Calculated properties

1. ZrGeO4 (I41/a): HSE06 hybrid DFT net magnetic moment μ 0.00 μB per atom
2. hexagonal CsPrS2 (P63/mmc): r2SCAN+rVV10 crystal density 4.48 g/cm3, energy relative to the most stable decomposition products -139 meV atom⁻¹
3. Tl2Te3 (C2/c): r2SCAN meta-GGA mean atomic volume 34.8 Å3/atom; vs measured: Tl2Te3 (Cc): volume = 32.91 Å³/atom (diffraction)
4. hexagonal SrIn2P2 (P63/mmc): DD-r2SCANH with spin-orbit coupling calculated bandgap energy 1.14 eV
5. triclinic AuIn3O6 (P-1): r2SCAN meta-GGA net magnetic moment μ 0.00 μB per atom
6. rhombohedral Zr2Se2S (R-3m): Meep, on r2SCAN+rVV10 wire-grid PER at 365 nm 26.2 dB, transmittance of the wire-grid polariser at a wavelength of 365 nm 66 %
7. α-PbO2 (Pbcn): r2SCAN meta-GGA mean atomic volume 13.7 Å3/atom; vs measured: volume = 13.49 Å³/atom (diffraction)
8. tetragonal ordered Ba0.5Sr0.5TiO3 (I4mm): r2SCAN+rVV10 mean atomic volume 12.3 Å3/atom